Computed values

When Lu2Si2O7 (Fd-3m) (-0.5% uniaxial strain along [110]) is calculated with r²SCAN, the energy relative to the unstrained structure is 0.377 meV per atom and the uniaxial stress σ (positive in tension) is -1.945 GPa. When 4H-SiC (-1% axial strain in the [0001] direction) is calculated with MEAM (force field), the energy relative to the unstrained structure is 1.862 meV per atom and the uniaxial stress σ (positive in tension) is -5.809 GPa. We ran PW91 on cubic CsPbBr3 (Pm-3m) (+1.6% axial strain in the [111] direction) and found that its directionally averaged hole effective mass (harmonic mean) is 0.174 m₀, its energy relative to the unstrained structure is 0.395 meV per atom and its uniaxial stress σ (positive in tension) is 0.188 GPa. As measured, unstrained CsPbBr3 (Pnma) has a hole mass of 0.24 m_e (single crystal, angle-resolved photoelectron spectroscopy). When trigonal NbMoSSe3 (P3m1) is calculated with GGA-PBEsol (remark: doubtful: it includes the strain energy of another functional's geometry), the E_form is -0.9 eV per atom. We ran GGA-PBE on Fe3Co2Ni (P4/mmm) (+3% uniaxial strain along [001], other dimensions held) and found that its magnetization M is 2.1 μB per atom. We ran MACE-MPA-0 (machine-learned potential) on orthorhombic KAg2AuO2 (Imm2) (remark: doubtful: it relaxed to a cell whose proportions differ from the given one's by over 8%) and found that its wavenumber of the lowest-lying optical phonon at the Brillouin zone centre (negative if imaginary) is -76.82 cm⁻¹. When collapsed tetragonal CaFe2As2 (I4/mmm) (-0.8% biaxial strain in the (110) plane) is calculated with LDA (VWN), the average DOS within approximately ±0.2 eV of the Fermi level is 0.478 states/eV per atom. We ran PW91 on tetragonal GeBiSbSe4 (I-4m2) and found that its cell volume per atom is 29 Å^3/atom. We ran DFT-LDA on trigonal CaZnO2 (P3m1) (remark: doubtful: it includes the strain energy of another functional's geometry) and found that its E_form is -2.4 eV per atom. When a nanosheet of InS (uniaxially strained by +2.4% along a shortest lattice vector) is calculated with HSE, the ionization potential (IP) is 6.9 eV. When orthorhombic YAlO3 (Imma) (-0.75% axial strain in the [100] direction) is calculated with GGA-PBEsol, the computed band gap is 4.4 eV. We ran GGA-PBEsol on In (Fm-3m) and found that its average DOS within approximately ±0.2 eV of the Fermi level is 0.470 states/eV per atom.